First-principles data

compound	symmetry	case	experiment	method	result
Zr$_{3}$HfO$_{8}$	P$\bar{4}$m2	+2.4% [110] uniaxial strain, lateral dimensions fixed	-	PBE	electron effective mass 0.86 m_e
GaAuOSe	Pmm2	at 2 GPa	-	PBE+D4	density of states within about 0.2 eV of the Fermi level 0.409 states/eV per atom
Sn$_{4}$C$_{9}$Si$_{3}$	P3m1	-	-	r2SCAN+SOC	density of states within about 0.4 eV of the Fermi level 0.150 states/eV per atom
Ni$_{2}$MnCo$_{3}$Fe$_{2}$	Pmmm	-	-	PET-OMat-S (machine-learned potential)	lowest optical phonon at the zone centre (negative if imaginary) 147.1 cm⁻¹
WMoS$_{2}$Te$_{2}$	P$\bar{6}$m2	biaxially strained by +1.5% in the (0001) plane	-	MACE-MPA-0+D3(BJ) (machine-learned potential)	volume 21 Å³/atom
Cu$_{3}$NiPt	R3m	+3% biaxial strain parallel to (0001), zero out-of-plane strain	-	PET-OMat-S (machine-learned potential)	energy relative to the unstrained cell 26.46 meV/atom; mean in-plane stress, positive in tension 10.24 GPa
MoTiN	I$\bar{4}$m2	-	-	PBEsol	density of states within about 0.2 eV of the Fermi level 0.568 states/eV per atom
Nb$_{4}$TaP$_{5}$	P$\bar{6}$m2	biaxially strained by +2% in the (0001) plane	-	PBEsol	lattice constant a 3.353 Å; lattice constant c 16.36 Å; density 7.375 g/cm³; mean distance to the nearest neighbour 2.534 Å; shortest distance from Nb to its first shell of neighbours 2.533 Å; longest distance from Nb to its first shell of neighbours 2.535 Å
CdS	P63mc	-	CdS (F-43m): volume 24.81 Å³/atom (diffraction)	Stillinger-Weber (force field)	volume 25 Å³/atom
Al$_{4}$TeSeP$_{2}$	Fmm2	at 6 GPa	-	PBEsol	lattice constant a 6.108 Å; lattice constant b 9.179 Å; lattice constant c 10.42 Å; density 4.279 g/cm³; mean distance to the nearest neighbour 2.449 Å; shortest distance from Al to its first shell of neighbours 2.345 Å
YSc$_{4}$N$_{5}$	R$\bar{3}$m	-	-	PET-OMAD-S (machine-learned potential)	volume 12 Å³/atom
MoReS$_{2}$Se$_{2}$	Pm	-	-	optB88-vdW	density of states within about 0.2 eV of the Fermi level 0.456 states/eV per atom